Calculated properties

r2SCAN+U gives MgFeP2O7 (No. 2) a bulk modulus divided by modulus of rigidity of 1.92, a longitudinal sound velocity of 7.43 km/s, a shear-wave speed c_s of 4.12 km/s, a Debye velocity of 4.59 km/s, a Debye temperature (Θ_D) of 614 K and an amorphous limit of the lattice thermal conductivity of 1.8 W/(m K).
r2SCAN meta-GGA predicts that Sc3AuZn (No. 63) has a N(E_F) with SOC of 0.55 per eV per atom.
r2SCAN meta-GGA gives Ti3Co (No. 63) a relative change in magnetic moment per unit volumetric strain, (dM/M)/(dV/V) of 3.15 and a bulk modulus of 129 GPa.
r2SCAN meta-GGA predicts that Ca2Mg3Pt2 (No. 12) has an ε_2^inter(0.5 eV) of 65, an ε_2^inter(0.75 eV) of 38, an ε_2^inter(1 eV) of 33, an ε_2^inter(1.25 eV) of 30, an ε_2^inter(1.5 eV) of 22 and an ε_2^inter(2 eV) of 9.2.
r2SCAN meta-GGA gives Mg8In3 (No. 2) an unscreened plasma frequency of 4.85 eV, an rms band velocity at the Fermi level of 7.99 ×10⁵ m/s, a ρ_0λ product of 17.7 ×10⁻¹⁶ Ω m², an ω_p,min of 4.61 eV, a Drude plasma energy (maximum over directions) of 5.11 eV and a resistivity × MFP along the best axis of 16.3 ×10⁻¹⁶ Ω m².
r2SCAN meta-GGA gives La4Al3Sn (No. 25) an unscreened plasma frequency of 1.97 eV, an rms band velocity at the Fermi level of 2.78 ×10⁵ m/s, a ρ_0λ product of 37.9 ×10⁻¹⁶ Ω m², an ω_p,min of 0.73 eV, a Drude plasma energy (maximum over directions) of 3.00 eV and a resistivity × MFP along the best axis of 16.8 ×10⁻¹⁶ Ω m².
r2SCAN meta-GGA predicts that NiRu2B2 (No. 127) has an E_form of -0.22 eV/atom.
r2SCAN+rVV10 predicts that Sr2IrAl (R3m) has an Ir 5d electron count per atom (filled states) of 8.5, a band center ε_5d − E_F of occupied Ir states of -2.50 eV, an Al 3p electron count per atom (filled states) of 2.3 and a band center ε_3p − E_F of occupied Al states of -2.82 eV.
r2SCAN meta-GGA gives Sr2AcBiO6 (No. 14) a m*_DOS (electrons) of 0.64 m_0, a N_C (300 K) of 1.3e+19 cm⁻³, an energy of the next conduction band above the lowest one of 0.13 eV, an effective mass of holes of 1.9 m_0, an effective hole mass for density of states calculations of 2.3 m_0 and an effective density of states for holes at T = 300 K of 8.9e+19 cm⁻³.
r2SCAN+rVV10 gives La4SnSe2S (No. 74) an unscreened plasma frequency of 2.94 eV, an rms band velocity at the Fermi level of 4.90 ×10⁵ m/s, a ρ_0λ product of 29.8 ×10⁻¹⁶ Ω m², an ω_p,min of 2.78 eV, a Drude plasma energy (maximum over directions) of 3.16 eV and a resistivity × MFP along the best axis of 25.7 ×10⁻¹⁶ Ω m².
r2SCAN+rVV10 predicts that tetradymite-type Hf2PTe2 (R-3m) has a Hf 5d electron count per atom (filled states) of 3.1, a P 3p electron count per atom (filled states) of 3.8, a band center ε_3p − E_F of occupied P states of -4.38 eV, a Te 5s electron count per atom (filled states) of 1.8, a band center ε_5s − E_F of occupied Te states of -11.12 eV and a Te 5p electron count per atom (filled states) of 4.3.
r2SCAN meta-GGA predicts that TlMnSe2 (No. 166) has a Tl 6s partial density of states at the Fermi level per eV per Tl atom of 0.076, a Tl 6p partial density of states at the Fermi level per eV per Tl atom of 0.079, a Mn 3d partial density of states at the Fermi level per eV per Mn atom of 0.25 and a Se 4p partial density of states at the Fermi level per eV per Se atom of 0.41.
r2SCAN meta-GGA gives MnPtCuGa (No. 216) a reflectivity at 450 nm of 34 %, a reflectivity at 550 nm of 45 %, a reflectivity at 633 nm of 48 % and a reflectivity at 650 nm of 49 %.
r2SCAN+U predicts that NaCaPuF6 (No. 143) has a Na–F nearest-neighbor distance of 2.31 angstrom, a Ca–F nearest-neighbor distance of 2.36 angstrom and a Pu–F nearest-neighbor distance of 2.38 angstrom.
r2SCAN meta-GGA predicts that Sc2InS (No. 166) has a modulus of elasticity in shear of 46.1 GPa, a Young's modulus (Y) of 116 GPa, a Poisson's ratio σ of 0.26, a density ρ of 4.71 g/cm³, a bulk modulus of 81.0 GPa and a universal anisotropy index A^U of 1.2.
r2SCAN+rVV10 predicts that C9H4BrN3S2 (No. 14) has a volume per atom of 12.8 A^3/atom. In the lab, it shows a volume of 13.59 Å³/atom (293 K, diffraction).